| formula | space group | system | functional | remark | electron work function [eV] | measured |
|---|---|---|---|---|---|---|
| TiO | - | (10-11)-cut slab, about 7 Å thick | LDA | - | 3.68 | - |
| beta-MoB | Cmcm | (001) surface, 7.7 Å film | PBEsol | - | 4.36 | - |
| hexagonal graphite (C) | - | isolated sheet, 1 layer | LDA | doubtful | 4.48 | C (graphene, P63/mmc): work function = 4.34 eV (monolayer, film) |
| (110) PdNiAlBi surface | Pmn2_1 | 10.5 Å film | PBE | - | 4.23 | - |
| (110) VB surface | Fm-3m | 10.6 Å film | PBE | - | 4.24 | - |
| (010) Ta3CN2 surface | Ama2 | 4.5 Å film | PBEsol | - | 4.66 | - |
| Sc2PtZn | - | (110) film, about 9 Å thick, with Ta for the outermost Sc | PW91 | - | 4.32 | - |
| AuCu | Pmmn | (100) surface, 7.0 Å film | PBEsol | - | 4.87 | - |
| Co5Ni | P2/m | (001) surface, 12.0 Å film | PBEsol | - | 5.20 | - |
| TiNiSi2 | - | (001)-cut slab, about 10 Å thick (on the ordered crystal's own axes) | PBEsol | - | 3.65 | - |
| (111) face-centered cubic Rh surface | - | 10.9 Å film | PBEsol | - | 5.32 | work function = 5.6 eV ((111) face) |
| (100) CoNi2Si6 surface | I4/mmm | 7.6 Å film | LDA | - | 5.12 | - |
| NiPS4 | C2/m | isolated sheet, 2 layers | HSE06 | doubtful: this k-mesh is coarse for a metal | 6.23 | - |
| (010) Pt3NiSi4 surface | P2_1/m | 8.8 Å film | PBEsol | - | 4.97 | - |
| (110) TiWGe2Si2 surface | F222 | 4.1 Å film | r2SCAN+D3(BJ)-ATM | - | 4.24 | - |
| RuNiSi2 | P21 | (100) surface, 4.6 Å film | PBE | - | 4.46 | - |
| Cd3SSe2 | Immm | (001) surface, 17.7 Å film | TPSS | - | 4.96 | - |
| (001) Cr3S4-type Co3Se4 surface | - | 10.7 Å film | PBE | - | 5.01 | - |
| rutile VO2 | P42/mnm | (001) surface, 7.1 Å film | RPBE | - | 4.70 | VO2 (P21/c): work function = 4.81 eV |
| (110) VMn surface | Pm-3m | 4.1 Å film | LDA | doubtful | 4.87 | - |
| GaAl | Aem2 | (100) surface, 18.3 Å film | LDA | - | 4.18 | - |
| PtSeTe | P3m1 | (11-20) surface, 5.9 Å film | PBEsol | - | 5.13 | - |
| (100) TeSe surface | C2 | 11.1 Å film | PBEsol | - | 5.24 | - |
| MgTiO3 | - | neutral titanium antisite on the magnesium site (Ti_{Mg}) in a sheet, 30-atom cell | WC | doubtful | 2.48 | - |
| HfSeTe | P3m1 | isolated sheet, 1 layer | LDA | - | 5.06 | - |
| (100) ZrTiSi2 surface | Pmn2_1 | 7.4 Å film | r²SCAN | - | 3.71 | - |
| 1T-TiSe2 | P-3m1 | isolated sheet, 2 layers | PBE+D3(BJ) | - | 5.33 | - |
| HfNbC2 | Pmmn | (010) surface, 9.1 Å film | WC | - | 3.86 | - |
| (010) Nb2AsP surface | Imm2 | 6.8 Å film | PBEsol | - | 4.67 | - |
| SnO2 | - | (100)-cut slab, about 11 Å thick, with Se for the outermost O | HSE06 | doubtful | 4.98 | - |
| Rh2O3 | R-3c | (0001) surface, 4.7 Å film | WC | - | 5.22 | - |
| (100) TaNbN2 surface | Amm2 | 10.3 Å film | SCAN | - | 4.45 | - |